Computed values

| crystal | symmetry | system | experiment | functional | remark | result |
|---|---|---|---|---|---|---|
| Co2PtNi5 | P4/mmm, tetragonal | - | - | PBEsol | - | magnetic moment 0.90 μB per atom |
| Sn2PbSi | P3m1, trigonal | - | - | LDA | - | density of states within about 0.2 eV of the Fermi level 0.181 states/eV per atom |
| Ge2Sb2Te5 | Cm | - | Ge2Sb2Te5 (phase not stated): density = 6.15 g/cm³ (approximate) | PBE | - | lattice constant a 13.64 Å; lattice constant b 6.104 Å; lattice constant c 9.627 Å; density 5.931 g/cm³; mean distance to the nearest neighbour 2.847 Å; β of the conventional cell 134.2 ° |
| Cs3CdCl5 | I4/mcm, tetragonal | in the Cs3ZnCl5 lattice | - | PBEsol | - | calculated band gap 3.61 eV |
| Sn2As2O7 | P21/c | - | - | MACE-MPA-0 (machine-learned potential) | - | bulk modulus 19 GPa |
| PtCuTe2 | P4/mmm | - | - | PBE | doubtful: it includes the strain energy of another functional's geometry | formation energy -0.05 eV per atom |
| SnTeSeO8 | P3m1, trigonal | - | - | PBE | doubtful | hole mass (harmonic mean over directions) 4.898 m_e |
| ordered Zr0.5Ti0.5GeO4 | Immm, orthorhombic | - | - | PBE | - | lattice constant a 5.998 Å; lattice constant b 6.523 Å; lattice constant c 6.644 Å; density 5.268 g/cm³; mean distance to the nearest neighbour 1.947 Å |
| AlGaO3 | R3c | - | - | SevenNet-l3i5 (machine-learned potential) | - | formation energy -2.41 eV per atom |
| RuCo5 | P2/m, monoclinic | - | - | r2SCAN | - | magnetic moment 1.70 μB per atom |
| ordered Hf0.5Zr1.5NbN3 | P3m1, trigonal | (0001) in-plane biaxial strain of -1% | - | PBEsol | - | strain normal to the (0001) plane 0.887 % |
| Cs2SbNbO6 | P4/mmm, tetragonal | - | - | MACE-MPA-0 (machine-learned potential) | - | volume 14.6 Å³ per atom |
| 2H-MoTe2 | P63/mmc | +3% biaxial strain in the (0001) plane | - | rev-vdW-DF2 | - | strain normal to the (0001) plane -1.521 % |
| orthorhombic perovskite barium metatitanate | - | (001) in-plane biaxial strain of -1% | - | PBE | - | energy relative to the unstrained cell 2.832 meV/atom; mean in-plane stress, positive in tension -3.160 GPa |
| AlRh2 | I4/mmm, tetragonal | - | - | PBEsol | without LO-TO splitting | highest zone-center phonon 346 cm⁻¹ |
| ordered KGeBr1.5I1.5 | Cm, monoclinic | - | - | PBEsol | - | formation energy -1.06 eV per atom |
| Ir5CoAl6 | Cmmm | +2% uniaxial strain along [100] | - | PBE | - | volume 13.6 Å³ per atom |
| BiSbNi2O6 | R3, rhombohedral | - | - | r2SCAN | - | magnetic moment 0.00 μB per atom |
| ordered Hf0.5Zr0.5SnS4 | P3m1, trigonal | (0001) in-plane biaxial strain of -0.8% | - | HSE06@PBE | - | calculated smallest direct gap 2.515 eV |
| SnSi4Ge5 | I-4m2 | +1% uniaxial strain along [110], other dimensions held | - | GFN1-xTB (tight binding) | - | energy relative to the unstrained cell 0.805 meV/atom; uniaxial stress, positive in tension 1.075 GPa |
| ordered ScSbSe0.5S1.5Te | - | free-standing 2D crystal | - | PBEsol | doubtful | electron affinity 4.67 eV |
| ordered Sc0.5In0.5N | P3m1, trigonal | - | - | LDA | - | shear modulus (Hill average) 47.55 GPa; Young's modulus (Hill average) 128.8 GPa; elastic constant C11 238.4 GPa; elastic constant C12 135.5 GPa; elastic constant C13 116.1 GPa |
| Pb (elemental lead) | Fm-3m, cubic | - | plasma energy = 7.36 eV (from a Drude fit to permittivity) | r2SCAN+rVV10 | - | density of states within about 0.2 eV of the Fermi level 0.477 states/eV per atom; mean Fermi velocity 14.79 10⁵ m/s; Drude plasma energy (mean over directions) 9.578 eV; resistivity times mean free path, ρλ (mean over directions) 8.097 10⁻¹⁶ Ω m² |
| Ti3SSe5 | - | sheet | - | PBE | - | mean distance to the nearest neighbour 2.521 Å; height between the outermost atoms 3.347 Å; lattice constant a 3.472 Å; lattice constant b 18.00 Å; mean distance from the Ti site to its 6 nearest neighbours 2.564 Å |